Simulation summary

Experimentally, Ca2CdSb2 (Pnma) has a volume of 29.25 Å³/atom (120 K, diffraction). Ca₂CdSb₂ in Cmc2₁, orthorhombic was studied in PET-MAD-S 1.6+D3(BJ) (machine-learned potential), where its volume equals 28.8 Å³/atom.